K10Cd5OTe9 (C2/m, No. 12) by r2SCAN+rVV10 => magnetic moment per atom 0.00 μB per atom
Mg4TeSe3 (R3m) by r2SCAN+rVV10 => magnetic moment per atom 0.00 μB per atom
NbGe2 (Cccm, No. 66) by DFT-r2SCAN => magnetic moment per atom 0.00 μB per atom
NaPrTe2 (I4/mcm, No. 140) by r2SCAN+rVV10 (remark: 4f moments left out) => magnetic moment per atom 0.00 μB per atom
AlPaBr6Cl2 (Pm) by DFT-r2SCAN => magnetic moment per atom 0.00 μB per atom
CuGeO3 (R-3, No. 148) by r2SCAN+U => magnetic moment per atom 0.00 μB per atom
Zn2GaPN4 (P21, No. 4) by DFT-r2SCAN => magnetic moment per atom 0.00 μB per atom
Na2TlInS4 (P2/m, No. 10) by DFT-r2SCAN => magnetic moment per atom 0.00 μB per atom
NaPd4Si4 (I422, No. 97) by DFT-r2SCAN => magnetic moment per atom 0.00 μB per atom
TlAlW2O8 (P-3m1) by r2SCAN+rVV10 => magnetic moment per atom 0.00 μB per atom
Ag15Sn7TcBSe8S16 (P1) by r2SCAN+rVV10 => magnetic moment per atom 0.00 μB per atom
Ca27PdC27Se8 (P-6m2, No. 187) by B3LYP => magnetic moment per atom 0.00 μB per atom
KW5ReAsTe7 (Pm) by DFT-r2SCAN => magnetic moment per atom 0.00 μB per atom
Na3GaWN4 (Pnna, No. 52) by DFT-PBEsol => magnetic moment per atom 0.00 μB per atom
Ba12SrO6(O2)7 (R-3) by DFT-r2SCAN => magnetic moment per atom 0.00 μB per atom
InHf2S4 (Cmcm, No. 63) by DFT-r2SCAN => magnetic moment per atom 0.00 μB per atom
tetragonal SrTiO3 by r2SCAN+U+rVV10 => magnetic moment per atom 0.00 μB per atom
CaTbTl2 (P4/mmm, No. 123) by DFT-r2SCAN (remark: 4f moments left out) => magnetic moment per atom 0.00 μB per atom
Ni3Pd (C2/m, No. 12) by DFT-r2SCAN => magnetic moment per atom 0.67 μB per atom; vs measured: Ni0.75Pd0.25 (alloy, Fm-3m): saturation moment per atom = 0.59 μB
W3P (I-42m, No. 121) by DFT-r2SCAN => magnetic moment per atom 0.00 μB per atom
Hg10Zn6TcO17(OH) (P1, No. 1) by DFT-r2SCAN (remark: the magnetic order is undecided) => magnetic moment per atom 0.00 μB per atom
AcB3C3 (Pm-3n) by HSEsol => magnetic moment per atom 0.00 μB per atom
ZrBS (Cmcm, No. 63) by r2SCAN+rVV10 => magnetic moment per atom 0.00 μB per atom
Ba3Sr4Ge13 (P21/m, No. 11) by DFT-PBEsol => magnetic moment per atom 0.00 μB per atom
Sn2TeS (P21/m) by r2SCAN+rVV10 => magnetic moment per atom 0.00 μB per atom
KGaO2 (I-42d) by rev-vdW-DF2 => magnetic moment per atom 0.00 μB per atom
Y2ScPt7P3 (I-4m2, No. 119) by DFT-r2SCAN => magnetic moment per atom 0.00 μB per atom
SrGeP2 (P41212, No. 92) by r2SCANh => magnetic moment per atom 0.00 μB per atom
MgTa2O6 (C2/m, No. 12) by DFT-HSE06 => magnetic moment per atom 0.00 μB per atom
Mg3CdV4F16 (Cmm2) by r2SCAN+U (remark: the magnetic order is undecided) => magnetic moment per atom 0.25 μB per atom
CsSc12Si2Te12 (P2/m, No. 10) by r2SCAN+rVV10 => magnetic moment per atom 0.00 μB per atom
Pm32PN31 (Cm) by DFT-r2SCAN (remark: 4f moments left out) => magnetic moment per atom 0.00 μB per atom